Crystal & Space group & Case & Functional & Remark & Result & measured \\
\hline
magnesium zirconium tantalum oxide (MgZrTa2O8) & Cm, monoclinic & +1% (001) biaxial strain & GGA-PBE & - & volume 13.2 Å³ per atom & - \\
NiCO3 & R-3c & - & r²SCAN & - & largest spin moment on one atom 1.700 μB & ordered moment 1.9 μB (for Ni, at 4.5 K, by neutron diffraction, on a powder) \\
In3GaS4 & - & sheet & GGA-PBEsol & - & calculated band gap 1.88 eV & - \\
MgCd2ZnTe4 & Cm & +1% uniaxial strain along [001], other dimensions held & DFT-LDA & - & hole mass (harmonic mean over directions) 0.180 m_e & - \\
CoPtAsI & P3m1, trigonal & - & GGA-PBE & - & volume 19.7 Å³ per atom & - \\
PbGePAs & R3m, rhombohedral & - & MACE-MPA-0+D3(BJ) (machine-learned potential) & - & energy of formation 0.14 eV per atom & - \\
titanium dioxide & P3_221, trigonal & -1.6% (0001) biaxial strain & PBE+D2 & - & calculated band gap 3.53 eV & unstrained TiO2 (phase not stated): band gap 3.0 eV (bulk) \\
lead scandium niobate & Amm2, orthorhombic & - & MACE-MPA-0 (machine-learned potential) & - & bulk modulus 93 GPa & - \\
zincblende boron phosphide & - & -4.5% axial strain along [111] at fixed cross-section & GGA-PBEsol & without LO-TO splitting & top optical phonon 875 cm⁻¹ & unstrained BP (zinc blende, F-43m): highest zone-centre phonon 794 cm⁻¹ (300 K, Raman scattering) \\
Sr2NbTiO6 & P4/mmm & - & r²SCAN & - & density of states within about 0.2 eV of the Fermi level 0.198 states/eV per atom & - \\
indium(I) chloride & I4/mmm, tetragonal & cell parameters taken from HgCl & rev-vdW-DF2 & - & mean distance to the nearest neighbour 2.597 Å; mean distance from the In site to its 2 nearest neighbours 2.764 Å & - \\
cadmium diphosphide & Pa-3, cubic & - & GGA-PBE & - & volume 21.7 Å³ per atom & CdP2 (Pna21): volume 23.07 Å³/atom (diffraction) \\
Lu2Sc2InGa2N7 & Imm2 & - & GGA-PBEsol & - & energy of formation -1.09 eV per atom & - \\
ordered In0.125Ga0.625Al0.25As & Cm, monoclinic & - & GGA-PBEsol & - & density 4.954 g/cm³; mean distance to the nearest neighbour 2.461 Å; lattice constant a 27.49 Å; lattice constant b 4.035 Å; lattice constant c 6.976 Å; β of the conventional cell 104.7 ° & - \\
Zr2InC MAX phase & - & +2% (0001) biaxial strain & GGA-PBEsol & - & energy relative to the unstrained cell 12.64 meV/atom; mean in-plane stress, positive in tension 5.575 GPa & - \\
Na2Hf3Cl8 & R3m & on the lattice of Na2Ti3Cl8 & GGA-PBEsol & - & calculated band gap 0.23 eV & - \\
GeSnSe3Te & P3m1 & - & DFT-LDA & - & calculated band gap 0.00 eV & - \\
NbV intermetallic & Cmmm, orthorhombic & - & r²SCAN & - & volume 15.8 Å³ per atom & - \\
Ge2SbAlSe5 & P3m1, trigonal & - & rev-vdW-DF2 & - & volume 23.3 Å³ per atom & - \\
ordered Sn0.5Si0.5O2 & Cmmm, orthorhombic & -3% (100) biaxial strain & MACE-MPA-0 (machine-learned potential) & - & energy relative to the unstrained cell 30.11 meV/atom; mean in-plane stress, positive in tension -16.86 GPa & - \\
K4Cl3Br & R-3m & - & r²SCAN & - & bulk modulus 18 GPa & - \\
ordered Ga1.5Al0.5O3 & Cm, monoclinic & - & DFT-LDA & - & calculated band gap 2.57 eV & Ga1.5Al0.5O3 (alloy, monoclinic beta, C2/m): band gap 5.15 eV (film, XPS energy loss onset) \\
Hf2ZrSe4Te2 & P3m1, trigonal & - & r2SCAN+D3(BJ) & - & volume 26.9 Å³ per atom & - \\
Ge2Sc2Te5 & R3m & at 0.5 GPa & rev-vdW-DF2 & - & lattice constant a 4.070 Å; lattice constant c 53.35 Å; density 5.683 g/cm³; mean distance to the nearest neighbour 2.837 Å; shortest distance from Te to its first shell of neighbours 2.780 Å; longest distance from Te to its first shell of neighbours 3.011 Å & - \\
Cu4PdNiSn2 & Pmm2 & -1% biaxial strain in the (001) plane & DFT-LDA & - & density of states within about 0.2 eV of the Fermi level 0.386 states/eV per atom & - \\
chromium iron oxide (CrFeO3) & R3c, rhombohedral & - & PET-OMat-S (machine-learned potential) & - & volume 10.4 Å³ per atom & - \\
TaMoC2 & P4/mmm & - & GGA-PBEsol & without LO-TO splitting & top optical phonon 613 cm⁻¹ & - \\
hexagonal close-packed yttrium & - & +1.2% (0001) biaxial strain & GGA-PBE & - & density of states within about 0.2 eV of the Fermi level 1.960 states/eV per atom; mean Fermi velocity 2.647 10⁵ m/s; energy relative to the unstrained cell 2.116 meV/atom; mean in-plane stress, positive in tension 1.025 GPa & - \\
Pt2AuCuAl12 intermetallic & P3m1, trigonal & at 20 gigapascals & DFT-LDA & - & density of states within about 0.4 eV of the Fermi level 0.318 states/eV per atom & - \\
strontium lead titanium oxide (SrPbTi2O6) & Pmm2, orthorhombic & - & GGA-PBE & doubtful & hole mass (harmonic mean over directions) 1.447 m_e & - \\
MgCuGaAl3O8 & R3m, rhombohedral & - & GGA-PBE & - & net moment 0.07 μB per atom & - \\
D023 hafnium trialuminide & - & under biaxial strain of +3% in the (110) plane, other dimensions fixed & r²SCAN & - & mean distance to the nearest neighbour 2.810 Å; shortest distance from Al to its first shell of neighbours 2.809 Å; longest distance from Al to its first shell of neighbours 3.053 Å & - \\